Simulation summary

compound; symmetry; system; measured; method; remark; result
Ba₂Sr₃Pd; Immm; (001) plane strained biaxially by -2.4%, remaining dimensions unchanged; -; r2SCAN; -; "average DOS within approximately ±0.2 eV of the Fermi level 0.851 states/eV per atom; energy relative to the unstrained structure 6.727 meV atom⁻¹; average in-plane stress (tensile positive) -0.939 GPa"
PtNiGeSi; Pmc2₁; -; -; r2SCAN; -; "density 10.36 g/cm^3; avg. NN distance rNN 2.341 Å; unit-cell parameter a 3.520 Å; unit-cell edge length b 5.937 Å; c-axis lattice parameter 5.436 Å; ⟨dNN⟩ (Pt site, 10-fold coordination) 2.680 Å"
HgAl2SeTe3; P1; -; -; PBEsol; -; mean atomic volume 30.1 A^3/atom
GaBAsSb; Pmm2; -; -; r2SCAN; -; "density 5.599 g/cm^3; avg. NN distance rNN 2.294 Å; unit-cell parameter a 3.811 Å; unit-cell edge length b 3.854 Å; c-axis lattice parameter 5.598 Å; ⟨dNN⟩ (B site, 4-fold coordination) 2.267 Å"
MgScTiCSn; Pmmm; +2.25% uniaxial strain along [010]; -; MACE-MPA-0 (machine-learned potential); -; "energy relative to the unstrained structure 3.183 meV atom⁻¹; uniaxial normal stress (compression negative) 2.571 GPa"
Cu₃Al₅; Fmm2; with the lattice vectors of Ag₃Al₅; -; HISS; -; calculated band gap Eg 0.00 eV
BeO; P42/mnm; +0.5% uniaxial strain along [001]; unstrained BeO (P42/mnm): volume 6.97 Å³/atom (diffraction); Tersoff (force field); -; mean atomic volume 8.0 A^3/atom
ordered MoGe₀.₂₅Sn₀.₇₅; P6̄m2; -; -; r2SCAN+rVV10; -; calculated band gap Eg 0.00 eV
ZnGa2Se4; P-42m; -; ZnGa2Se4 (phase not stated): band gap 2.2 eV (298 K, approximate); PBEsol+D3(BJ); -; calculated band gap Eg 1.17 eV
SrH₄O₂BrCl; Cm; -; -; LDA; doubtful; hole effective mass mh* harmonically averaged over directions 1.377 m_e
TiTaNbRu₃; P4mm; -; -; MACE-MPA-0 (machine-learned potential); -; mean atomic volume 15.6 A^3/atom
IrRuNi₂Si₂; P4mm; -; -; PBEsol; -; "average DOS within approximately ±0.4 eV of the Fermi level 0.986 states/eV per atom; degree of spin polarisation around EF -2.20 %; maximum phonon frequency at Γ (simulation cell) 435.2 cm⁻¹; highest spin magnetic moment among all atomic sites 0.180 Bohr magnetons"
MoNb3C2N2; P3m1; -; -; PBEsol; -; mean atomic volume 10.7 A^3/atom
ordered In₀.₅Ga₀.₅P; Cmmm; -; In0.5Ga0.5P (alloy, F-43m): highest zone-centre phonon 372 cm⁻¹ (infrared transmission); N12; without LO-TO splitting; highest optical phonon frequency at Γ 387 cm⁻¹
Ga₃AlAs₃Bi; R3m; -; -; r2SCAN; "metallic, and in good metals electrons carry most of the heat; the lattice part leaves out scattering by electrons, so may be too high"; "lowest zone-center optical phonon frequency (negative if imaginary) 35.58 cm⁻¹; κl,avg (300 K) 15.02 W/m-K; basal-plane (⊥ c) lattice thermal conductivity at T = 300 K 19.10 W/m-K; lattice thermal conductivity (κxx + κyy + κzz)/3 at 300 K with one isotope per element 15.22 W/m-K"
In₂Ga₄NP₄As; P1; -; -; r2SCAN; -; effective mass of electrons 0.09 m_e
AlAsO₄; F4̄3m; -; AlAsO4 (P3121): volume 13.63 Å³/atom (293 K, diffraction); r2SCAN; -; mean atomic volume 19.9 A^3/atom
RbMg₄P₂As; P4/mmm; -; -; PBEsol; without LO-TO splitting; highest optical phonon frequency at Γ 346 cm⁻¹
Mg₃Sn₂Se₅; R3̄m; -; -; SOGGA; -; E_form -0.86 eV/atom
Mo3C2P; R32; -; -; PET-OMAD-S (machine-learned potential); -; mean atomic volume 11.6 A^3/atom
SrMgAgBi; F4̄3m; -; -; HSE06; doubtful; calculated minimum direct energy gap 0.575 eV
AuIn₂Cu₂Sb; R3̄m; -; -; PET-OMAD-S (machine-learned potential); -; "elastic stiffness coefficient c11 88.99 GPa; elastic stiffness coefficient c12 94.90 GPa; elastic stiffness coefficient c13 70.05 GPa; elastic stiffness coefficient c33 82.46 GPa; elastic stiffness coefficient c44 18.60 GPa"
LiAgSe; Cmme; -; -; PBEsol; -; static dielectric constant ε0 9.0
C15 ZrCo₂; -; +1.6% uniaxial strain parallel to [001]; -; MS2; -; calculated band gap Eg 0.00 eV
Hf₂NbN₂; R3̄m; -; -; PET-MAD-S 1.6 (machine-learned potential); -; E_form -1.29 eV/atom
K₂MnF₂Cl₄; I4/mmm; -; -; rMS-RPBEl; -; mean atomic volume 27.4 A^3/atom
SrAg₂PbS₄; I4̄2m; -0.75% uniaxial strain parallel to [100]; -; r2SCAN+SOC; -; calculated band gap Eg 0.00 eV
CdAs₂O₆; P3̄1m; -; -; MS2; doubtful: it includes the strain energy of another functional's geometry; E_form -1.29 eV/atom
Ca₃MgTe₄; Pm3̄m; -; -; optB88-vdW; -; mean atomic volume 31.3 A^3/atom
CuAsS; P3̄m1; (101̄0)-plane biaxial strain: -0.8%; -; MACE-MPA-0 (machine-learned potential); -; lowest zone-center optical phonon frequency (negative if imaginary) 46.85 cm⁻¹
Ba₃La; Pm3̄m; -; -; r2SCAN; -; Fermi velocity averaged over the Fermi surface 2.572 10⁵ m/s
Sr₂AuCoSi₂; P4̄m2; -; -; PBEsol; not the ground state; total magnetic moment per atom 0.16 μB per atom